DFT results

Task: estimate the DFT-PBE result for MnZnTe2 [Cm, monoclinic] (+1.5% biaxial strain in the (010) plane).
Answer: largest spin moment on one atom 4.053 μB, energy relative to the unstrained cell 2.696 meV/atom and mean in-plane stress, positive in tension 1.067 GPa

Task: estimate the DFT-PBEsol result for PdNiGe [P4/nmm, tetragonal] (-1.5% biaxial strain in the (001) plane).
Answer: strain normal to the (001) plane 1.409 %

Q: What does DFT-PBEsol give for Ti5V3Si8 [Cmmm, orthorhombic] (+3% uniaxial strain along [001])?
A: The volume is 13.6 Å³ per atom.

Task: estimate the DFT-PBE result for W2Co3Si Laves phase.
Answer: largest spin moment on one atom 0.000 μB

Q: What does DFT-PBEsol give for WReO6 [P4/mmm, tetragonal] (at 12 GPa)?
A: The density of states within about 0.2 eV of the Fermi level is 0.160 states/eV per atom.

Experiment gives unstrained CrSi2 (P6422) a highest zone-centre phonon of 456 cm⁻¹ (single crystal, 295 K, circularly polarised Raman).
Task: estimate the PET-OMat-S+D3(BJ) (machine-learned potential) result for hexagonal CrSi2 (+2.4% uniaxial strain along [0001]) (remark: without LO-TO splitting).
Answer: highest zone-center phonon 471 cm⁻¹

Task: estimate the SevenNet-l3i5 (machine-learned potential) result for Cd2ZnS3 [I-4m2, tetragonal].
Answer: elastic constant C44 24.56 GPa, Poisson's ratio (Hill average) 0.361, longitudinal speed of sound in a polycrystal 4.315 km/s, transverse speed of sound in a polycrystal 2.011 km/s and elastic Debye temperature 233.5 K

Q: What does vdW-DF-cx give for NiPS3 [C2/m, monoclinic] (remark: not the ground state)?
A: The magnetic moment is 0.26 μB per atom.

When unstrained MgBr2 (P-3m1) is measured, the band gap is 8.2 eV.
Task: estimate the HSE06@PBE result for CdI2-type MgBr2 (+1% biaxial strain in the (0001) plane, other dimensions held).
Answer: theoretical smallest direct gap 5.435 eV

Task: estimate the DFT-PBEsol result for ordered MgTe0.5S0.5 [P-4m2, tetragonal].
Answer: lowest optical phonon at the zone centre (negative if imaginary) 83.89 cm⁻¹

Task: estimate the SevenNet-0 (machine-learned potential) result for V3Ru [Fm-3m, cubic].
Answer: volume 13.4 Å³ per atom

Q: What does SevenNet-0 (machine-learned potential) give for ordered Hf0.5Zr0.5N [P4/mmm, tetragonal]?
A: The bulk modulus is 270 GPa.